{"formula": "PbSnCaSrTe₄", "sg": "P2/m, monoclinic", "case": "+3% uniaxial strain along [010]", "xc": "DFT (PBEsol)", "mean atomic volume [Å3/atom]": 33.7}
{"formula": "C₃H₇NO₂", "sg": "P-1, triclinic", "case": "at 2 GPa", "xc": "PET-OMAD-S+D3(BJ) (machine-learned potential)", "mean atomic volume [Å3/atom]": 7.5, "observed": "C3H7NO2 (P-1) at ambient pressure: volume 9.91 Å³/atom (diffraction)"}
{"formula": "GaIn₆N₂Sb₅", "sg": "R3m, rhombohedral", "xc": "MACE-MPA-0 (machine-learned potential)", "mean atomic volume [Å3/atom]": 29.3}
{"formula": "SnTl₂F₂Cl₄", "sg": "C2/m, monoclinic", "xc": "rev-vdW-DF2", "mean atomic volume [Å3/atom]": 24.8}